{"formula": "LiSr3TaO6", "sg": "R-3c", "case": "magnesium dopant on a lithium site (Mg_Li), sublattice concentration 1/4", "xc": "r2SCAN meta-GGA", "lattice constant a [Å]": 9.820, "lattice constant c [Å]": 11.16, "mean distance from the doped site to its 6 nearest neighbours [Å]": 2.194, "change in volume per atom [%]": 0.046}
{"formula": "YAgAl4Ge2", "sg": "R-3m", "xc": "r2SCAN meta-GGA", "lattice constant a [Å]": 4.209, "lattice constant c [Å]": 31.02}
{"formula": "Ti3Ru (010) surface", "sg": "Cmcm", "case": "4.4 Å thick", "xc": "r2SCAN meta-GGA", "mean distance to the nearest neighbour [Å]": 2.522, "distance between the film's outermost nuclei [Å]": 2.088, "shortest distance between two atoms [Å]": 2.489}
{"formula": "TiTaMo2 (001) surface", "sg": "Cmcm", "case": "9.0 Å thick", "xc": "r²SCAN+SOC", "work function [eV]": 4.64}
{"formula": "Ni3Au4", "sg": "I4/mmm", "case": "palladium dopant on a gold site (Pd_Au) (13-fold site), sublattice concentration 1/20", "xc": "r²SCAN+rVV10", "density of states within about 0.4 eV of the Fermi level [states/eV per atom]": 0.775, "spin polarisation near the Fermi level [%]": -61.63, "net spin moment of the cell [μB]": 10.39, "largest spin moment on one atom [μB]": 0.801}
{"formula": "stannite-type Cu2CdSiTe4", "case": "bismuth dopant on a cadmium site (Bi_Cd), sublattice concentration 1/4", "xc": "DFT-LDA", "remark": "doubtful", "net spin moment of the cell [μB]": 0.239, "largest spin moment on one atom [μB]": 0.115}
{"formula": "Ba5Sr4Ca4", "sg": "P-1", "case": "neutral barium self-interstitial (Ba_i), pure-element reservoirs, 26-atom supercell", "xc": "PET-OMat-S (machine-learned potential)", "remark": "doubtful: the cells may differ in a second way, such as a distortion that only some of them made, so their differences needn't come from the stated change", "formation energy [eV]": 0.94}
{"formula": "HfTiN2 (10-10) surface", "sg": "P-3m1", "case": "6.2 Å thick", "xc": "DFT-LDA", "density of states within about 0.2 eV of the Fermi level [states/eV per atom]": 0.488}
{"formula": "Lu2Au2In", "sg": "P4/mbm", "case": "(100) surface, 11.6 Å film", "xc": "HSE06 hybrid DFT", "theoretical band gap [eV]": 0.00}
{"formula": "orthorhombic beryllium silicon nitride", "sg": "Pna21", "xc": "r2SCAN meta-GGA", "volume [Å³ per atom]": 8.4, "experiment": "volume 8.36 Å³/atom (diffraction)"}
{"formula": "Co4P4Te3Se", "sg": "Pc", "xc": "GW (G₀W₀@PBEsol)", "theoretical band gap [eV]": 0.71}
{"formula": "HfCo2Ga", "sg": "Fm-3m", "case": "neutral Hf-on-Ga antisite, 32-atom cell", "xc": "r2SCAN meta-GGA", "density of states within about 0.4 eV of the Fermi level [states/eV per atom]": 0.381, "spin polarisation near the Fermi level [%]": 57.85, "net spin moment of the cell [μB]": 9.002, "largest spin moment on one atom [μB]": 0.838}
{"formula": "YSc3C2S2", "sg": "P3m1", "case": "neutral carbon on the sulfur site (C_S) (next to 6 Sc), 32-atom supercell", "xc": "HSE06 hybrid DFT", "theoretical gap between filled and empty levels [eV]": 0.000}
{"formula": "V2FePt6 (10-10) surface", "sg": "P-62m", "case": "19.1 Å thick", "xc": "DFT (PBEsol)", "remark": "not the ground state; doubtful", "surface energy [J/m²]": 2.42}
{"formula": "VNiSi (100) surface", "sg": "Pnma", "case": "5.9 Å thick", "xc": "DFT (PBEsol)", "work function [eV]": 4.39}
{"formula": "cubic perovskite CsCdBr3", "sg": "Pm-3m", "xc": "LAK", "mean electron effective mass [electron masses]": 0.21}